Simulation summary

Within PBE, As1 Cd2 Rb1 Se1 (I-4m2, No. 119) is found to have a lattice parameter a of 4.776 Å, a c-axis lattice parameter of 15.39 Å, a density of 4.391 g/cm3 and an avg. NN distance r_NN of 2.791 Å.

I1 K1 Mg1 Ni1 O6 (P312, No. 149) (biaxially strained by +2.4% in the (0001) plane) was studied in mBJ, where its magnetization M equals 0.20 μ_B/atom.

K2GeSnBr6 (P4/m) (at 4 GPa) was studied in CHGNet 0.3.0 (machine-learned potential), where its volume per atom equals 30.0 Å^3/atom.

Within r2SCAN, InI (Cmcm) is found to have a maximum first-shell I–neighbour separation r_max of 3.474 Å.

Within PET-MAD-S 1.6+D3(BJ) (machine-learned potential), SnSSe (P3m1) (on the lattice of GeSSe) is found to have an isotropic shear modulus μ (Hill approximation) of 29.34 GPa, a modulus of elasticity (Hill average) of 77.57 GPa, a stiffness matrix element C11 of 180.1 GPa, a stiffness matrix element C12 of 70.72 GPa, a stiffness matrix element C13 of 33.32 GPa and a stiffness matrix element C33 of 82.58 GPa.

ordered Cs0.5Rb0.5Au (P4/mmm, No. 123) was studied in PBEsol+D3(BJ), where its directional harmonic mean hole mass ⟨1/m_h*⟩⁻¹ equals 0.202 m₀.

Within PBE+D3, rock-salt InN (Fm-3m) (remark: doubtful) is found to have a DOS within ~0.2 eV of E_F of 0.010 states/eV per atom.

Within PBE+D3(BJ), Cu1 O1 (P63/mmc, No. 194) (P = 0.5 GPa) is found to have a lattice parameter a of 3.204 Å, a c-axis lattice parameter of 16.78 Å, a density of 5.313 g/cm3, an avg. NN distance r_NN of 1.850 Å, a shortest O–neighbor distance in the first coordination shell of 1.850 Å and a maximum first-shell O–neighbour separation r_max of 1.851 Å. Experimentally, Cu1 O1 (C2/c) at ambient pressure has a density of 6.49 g/cm³.

Within LAK, Co2 Ni1 Si6 (I4/mmm, No. 139) is found to have a DOS within ~0.2 eV of E_F of 0.232 states/eV per atom.

Within RPBE, ordered Ga1.5Al0.5O3 (Cm, No. 8) (+1% (100) biaxial strain, out-of-plane dimension fixed) is found to have an electron effective mass m* of 0.26 m₀.

Within PBEsol, ordered SnS1.25Se0.75 (Cm, No. 8) (-3% (001) biaxial strain, out-of-plane dimension fixed) (remark: doubtful) is found to have a directional harmonic mean hole mass ⟨1/m_h*⟩⁻¹ of 0.534 m₀.

Within GW (G0W0 from PBEsol), rock-salt SrS (Fm-3m, No. 225) is found to have a calculated minimum direct band gap of 4.431 eV. In experiments on it, the smallest direct gap is 4.83 eV (NaCl structure, 2 K, at X).

ordered Cd0.5Zn0.5Se (P3m1, No. 156) (biaxially strained by +1% in the (0001) plane) was studied in WC, where its strain energy per atom equals 1.511 meV per atom and its mean in-plane stress (negative in compression) equals 0.920 GPa.

ordered HfTa1.5Nb0.5C3 (Pm, No. 6) (biaxially strained by -3% in the (001) plane) was studied in r2SCAN, where its lattice parameter a equals 5.373 Å, its unit cell dimension b equals 3.102 Å, its c-axis lattice parameter equals 7.974 Å, its density equals 13.30 g/cm3, its avg. NN distance r_NN equals 2.216 Å and its shortest Nb–neighbor distance in the first coordination shell equals 2.220 Å.

S6 Sn2 Zr1 (P-3m1, No. 164) was studied in LDA, where its electron effective mass m* equals 0.58 m₀.

Mo1 S2 Se2 Ti1 (P3m1, No. 156) was studied in PBE+D3(BJ), where its volume per atom equals 19.0 Å^3/atom.

ordered Sc0.5Ga0.5BN2 (P-42m, No. 111) (+1.6% axial strain in the [110] direction) was studied in r²SCANh, where its calculated minimum direct band gap equals 3.713 eV.

Within PBEsol, InGa4N4Sb (R3m) is found to have a density of 6.318 g/cm3, an avg. NN distance r_NN of 2.043 Å, a lattice parameter a of 3.239 Å, a c-axis lattice parameter of 49.60 Å and a mean distance d_avg of the 4 nearest atoms from the N site of 2.002 Å.

1T-TiSe2 (biaxially strained by +1% in the (0001) plane) was studied in r²SCAN+D3(BJ), where its DOS within ~0.2 eV of E_F equals 0.217 states/eV per atom, its average v_F equals 2.913 10⁵ m/s, its strain energy per atom equals 1.865 meV per atom and its mean in-plane stress (negative in compression) equals 1.346 GPa.

ordered Bi2S1.5Te1.5 (P2/m, No. 10) was studied in PBE+D3(BJ), where its calculated E_g equals 0.15 eV. Experiment gives Bi2S1.5Te1.5 (alloy, R-3m) a band gap of 0.2 eV (ARPES at 10-80 K).

Within PBEsol, ordered Hg0.5Zn0.5Se (P3m1, No. 156) (+1% axial strain in the [0001] direction) (remark: without LO-TO splitting) is found to have a highest phonon wavenumber at q = 0 (without LO–TO splitting) of 203 cm-1.

Within PBE+SOC, a two-dimensional crystal of Ge1 Sb2 Te4 (remark: doubtful) is found to have a WF of 5.00 eV.

Within SevenNet-l3i5 (machine-learned potential), Nb1 O4 V1 (Imm2, No. 44) is found to have a volume per atom of 19.1 Å^3/atom.

Within PBEsol, Ba1 Hg1 Te2 (R-3m, No. 166) is found to have a volume per atom of 34.4 Å^3/atom.